Calculated properties

Mo₂P₃ in P6̄m2, biaxially strained by +0.75% in the (0001) plane / HISS / average volume per atom: 15.2 Å3/atom
NaCl (common salt) in P6₃/mmc / HSE / average volume per atom: 27.4 Å3/atom [measured: NaCl (Fm-3m): volume 22.43 Å³/atom (diffraction)]
ordered Cd₀.₇₅Zn₀.₂₅S in P4̄3m, at 3 GPa / GGA-PBEsol / average volume per atom: 22.3 Å3/atom
Rb₂SScSe₃Y in Pm / GGA-PBEsol / average volume per atom: 27.3 Å3/atom